LDA gives CaZrHf₂O₇ [C2, no. 5] a calculated minimum direct energy gap of 4.540 eV. PET-OMAD-S (machine-learned potential) predicts that KMgRhCl₆ [P312, no. 149] has an enthalpy of formation of -1.39 eV atom⁻¹. HSE06 gives BaPbSe2 [P63/mmc] (on the lattice of BaCaSe2) (remark: without LO-TO splitting) a highest optical phonon frequency at Γ of 181 cm-1. SevenNet-l3i5 (machine-learned potential) gives MgHe2TiF6 [Fm-3m] a bulk modulus B of 96 GPa. HSE12s gives WNb₅ [C2/m, no. 12] an atomic volume of 17.4 Å³ per atom. PET-MAD-S 1.6 (machine-learned potential) predicts that BaInAlTe₄ [P4/nbm, no. 125] has a G_Hill of 12.20 GPa, a VRH-averaged elastic modulus E of 30.90 GPa, a single-crystal elastic constant C11 of 34.88 GPa, a single-crystal elastic constant C12 of 14.82 GPa, a single-crystal elastic constant C13 of 12.42 GPa and a single-crystal elastic constant C33 of 50.93 GPa. vdW-DF-cx gives ScTiZr6Cu4 [I4mm] (+2.4% biaxial strain in the (001) plane) a density of states N(E) averaged over approximately EF ± 0.4 eV of 0.814 states/eV per atom. TASK gives BeZn₃Te₄ [P4̄m2, no. 115] a calculated minimum direct energy gap of 2.979 eV. MS1 predicts that RuIr₅ [Cmmm, no. 65] (under biaxial strain of +3% in the (001) plane, other dimensions fixed) has a density of states N(E) averaged over approximately EF ± 0.2 eV of 0.921 states/eV per atom. r²SCAN predicts that MgInAlTe₄ [I4̄, no. 82] has a calculated band-gap energy of 1.83 eV. LDA predicts that Zr3WSi2 [Fmm2] has a density of states N(E) averaged over approximately EF ± 0.2 eV of 0.617 states/eV per atom. CAM-B3LYP predicts that Ti₃SnO₈ [C222, no. 21] has a calculated band-gap energy of 7.03 eV. HSE06 predicts that Co₅Al₂ [R3̄m, no. 166] (remark: doubtful) has an enthalpy of formation of -0.38 eV atom⁻¹. PBEsol gives TiPtAuLi [I4̄m2, no. 119] a lowest q = 0 optical phonon frequency ν_opt (minus sign if imaginary) of 82.19 cm-1. PBEsol predicts that La₂Ru₃Co [R3̄m, no. 166] has an enthalpy of formation of -0.08 eV atom⁻¹. r²SCAN+rVV10 gives Pt4CuAl3 [P4/mmm] (remark: doubtful: it includes the strain energy of another functional's geometry) an enthalpy of formation of -0.87 eV atom⁻¹. optB88-vdW gives IrCoAl₂ [Fm3̄m, no. 225] an enthalpy of formation of -0.81 eV atom⁻¹. PBEsol+DMFT predicts that Ta₄Nb [R3̄m, no. 166] has a largest long-lived d-shell local moment in the paramagnetic state of 0.129 μB, a maximum short-time (τ = 0) d-shell moment of 1.729 μB and a QP mass enhancement of 1.024. EAM (force field) predicts that Mo₂Au [Fmmm, no. 69] (remark: doubtful: it relaxed to a cell whose proportions differ from the given one's by over 8%) has a highest Γ-point phonon frequency of the simulation cell of 243.8 cm-1. HSE06 predicts that AlB₃As₄ [R3m, no. 160] has a calculated band-gap energy of 0.76 eV. r²SCAN gives Al₃AsSb₂ [I4̄m2, no. 119] (uniaxial strain ε = -1.5% along [001]) a cell parameter a of 4.277 Å, a c lattice constant of 17.75 Å, a density of 4.084 g/cm3, a mean NN distance of 2.580 Å, a shortest bond length from Sb to its first coordination sphere of 2.645 Å and a longest Sb–neighbour distance in the first coordination sphere of 2.646 Å. r²SCAN predicts that BeO [P4₂/mnm, no. 136] has a cell parameter a of 4.612 Å, a c lattice constant of 2.686 Å, a density of 2.908 g/cm3, a mean NN distance of 1.614 Å and an avg. distance from O to its 4 NNs of 1.644 Å. When BeO (P42/mnm) is measured, a = 4.75, c = 2.74 Å (β) and the density is 2.69 g/cm³ (rutile, high-temperature form, above about 2050 C). PBEsol gives NbPdGa [P6̄m2, no. 187] an enthalpy of formation of -0.46 eV atom⁻¹. PBEsol predicts that NaRbTe [P6̄2m, no. 189] (remark: doubtful) has a one-third of the trace of the high-frequency dielectric tensor of 4.924 and a n_avg (long-wavelength limit, mean over directions) of 2.219. r²SCAN gives Li₅CdCu₄ [Cmmm, no. 65] a density of 4.665 g/cm3, a mean NN distance of 2.578 Å, a cell parameter a of 3.762 Å, a b-axis lattice constant of 20.10 Å, a c lattice constant of 3.778 Å and an average Cd-site bond length (12 nearest neighbors) of 2.907 Å. PET-OMat-S (machine-learned potential) gives AcRhH6 [R-3m] an enthalpy of formation of -0.49 eV atom⁻¹. PBE0 gives BaSe₃ [P4̄2₁m, no. 113] (keeping the BaTe₃ lattice) a calculated minimum direct energy gap of 2.500 eV. Experiment gives unstrained BaSe3 (P-421m) a smallest direct gap of 1.7 eV (powder, optical absorption edge). r²SCAN predicts that ZrNi₂P₂ [P3̄m1, no. 164] has a phonon resistivity ρph perpendicular to c at T = 300 K of 20.60 μΩ·cm, a ρc (phonon-limited, 300 K) of 16.93 μΩ·cm, an electron-phonon coupling strength λ of 0.454 and an electron MFP at 300 K of 5.064 nm. r²SCAN predicts that Rh₅Cd [P4/mmm, no. 123] (uniaxial strain ε = +1.2% along [110]) (remark: without LO-TO splitting) has a highest optical phonon frequency at Γ of 230 cm-1. PBEsol gives BaZrN₂ [P4/nmm, no. 129] an enthalpy of formation of -1.41 eV atom⁻¹. SevenNet-l3i5 (machine-learned potential) predicts that La₂ZnO₂ [I4/mmm, no. 139] has a lowest q = 0 optical phonon frequency ν_opt (minus sign if imaginary) of -48.11 cm-1. HSE06 gives KNaLiVSe₄ [I4̄, no. 82] an effective mass of electrons of 1.35 m_e.